(H3O)2SnCl6·8H2O (P21/c): calculated and measured properties

### Volume
| source | value | notes |
|---|---|---|
| experiment | 11.61 Å³/atom | diffraction |
| r2SCAN+rVV10 | 10.99 Å³/atom | calculated |